crystal & space group & case & functional & remark & result & expt. \\
\hline
HfZrO4 & I41/a & (110) surface, 7.1 Å film & DFT (LDA) & - & EA 2.65 eV & - \\
TiAl & C2/m & (001) surface, 13.0 Å film & PET-MAD-S 1.6 (machine-learned potential) & - & surface energy 2.53 J/m² & - \\
Hf2 O8 Si1 Sn1 & P2, monoclinic & - & DFT-PBE & - & bulk modulus B 196 GPa & - \\
As1 Mn1 & Pnma, orthorhombic & - & DFT (LDA) & - & magnetic moment per atom 0.87 μ_B/atom & As1 Mn1 (P63/mmc): saturation moment per atom 1.65 μB (0 K, absolute saturation) \\
C40 TaSi₂ & - & - & DFT-PBE & - & cell length a 4.808 Å; c lattice constant 6.595 Å; crystallographic density Dx 8.948 g/cm3; mean distance to the closest neighbouring atom 2.583 Å; closest atom–atom distance 2.566 Å & a = 4.773, c = 6.552 Å (CrSi2 type), density 9.14 g/cm³ (hexagonal, theoretical density) \\
La1 Mg2 Ni1 & Cmcm, orthorhombic & Pd_Ni center, 25% Pd-doped & DFT-PBEsol & - & N(E) within ~0.4 eV of EF 0.609 states/eV per atom & - \\
Al1 In2 N6 Sc3 & Cm, monoclinic & - & SevenNet-l3i5 (machine-learned potential) & - & bulk modulus B 122 GPa & - \\
3C-Ag & - & (110) face, 5.7 Å slab & revPBE & - & work function Φ 3.96 eV & work function 4.52 eV (single crystal, (110) face, photoelectric) \\
montroydite (HgO) & - & V_Hg (q = 0) center, cell size N_atoms = 32 & PBE+D3(BJ) & - & mean outward relaxation of the nearest neighbours around the defect 0.887 Å; largest atomic shift in the host crystal 1.008 Å & - \\
Ge1 S1 Se1 & P3̄m1, trigonal & S_Ge (q = 0) center (next to 6 Se), 54-atom supercell, referenced to the pure elements & PET-OMat-S (machine-learned potential) & doubtful: it includes the strain energy of another functional's geometry & formation enthalpy 1.27 eV & - \\
Al2 As1 In3 P4 & Cm, monoclinic & V_Al (q = 0) center (site 1 of 2), 30-atom supercell, referenced to the pure elements & MACE-MPA-0+D3(BJ) (machine-learned potential) & - & formation enthalpy 3.56 eV & - \\
Nb1 Se4 Y1 & P2/m, monoclinic & 2D form, 1 ML & DFT (LDA) & - & N(E) within ~0.2 eV of EF 0.159 states/eV per atom & - \\
S2 W1 & - & V_S (q = 0) center in a sheet, cell size N_atoms = 36 & DFT-PBE & - & ionization potential (IP) 5.52 eV & - \\
WC-type NbN & P6̄m2, hexagonal & at a (0001) biaxial strain of -0.5% & DFT-r2SCAN & - & N(E) within ~0.4 eV of EF 0.096 states/eV per atom & - \\
delta-GaSe & P63mc & sheet, 2 layers & HSE06@PBE & - & theoretical min. direct gap 2.370 eV & GaSe (P63mc): band gap 3.5 eV (film, 1 layer, 77 K, scanning tunnelling spectroscopy) \\
Pb2 Rh1 & I4/mcm, tetragonal & (101) face, 6.6 Å slab & DFT-PBEsol & - & work function Φ 4.04 eV & - \\
Ge1 Si1 Ti1 & Fdd2, orthorhombic & Al_Si center, on 1 of 12 sublattice sites & DFT-PBEsol & - & N(E) within ~0.4 eV of EF 0.384 states/eV per atom & - \\
Nb1 Re1 Si1 & P31m, trigonal & V_Si (q = 0) center (6-fold site), 27-atom supercell, referenced to the pure elements & optB88-vdW & doubtful: it includes the strain energy of another functional's geometry & formation enthalpy 1.04 eV & - \\
γ′-AlNi₃ & - & - & DFT-PBE & - & magnetic moment per atom 0.18 μ_B/atom & net moment 0.0563 μB/atom (at a low temperature) \\
Hf1 O4 Sn1 & Cmmm, orthorhombic & (010) face, 6.8 Å slab & DFT-PBEsol & - & EA 4.91 eV & - \\
Cd3 S2 Se3 Zn2 & Cm, monoclinic & (010) face, 6.2 Å slab & DFT-PBE & - & surface energy 0.33 J/m² & - \\
S1 Se1 W1 & P3̄m1, trigonal & 2D form, 1 ML & DFT-PBEsol & doubtful & ionization potential (IP) 5.70 eV & - \\
monoclinic HfO₂ & P2₁/c, monoclinic & (001) face, 5.2 Å slab & DFT-PBE & - & ionization potential (IP) 7.06 eV & - \\
In1 Sb1 Te3 & C2/m, monoclinic & 2D form, 2 layers thick & PBE+D3(BJ) & - & mean distance to the closest neighbouring atom 2.966 Å; vertical distance between the top and bottom atoms 17.18 Å; average layer spacing d_avg 9.949 Å & - \\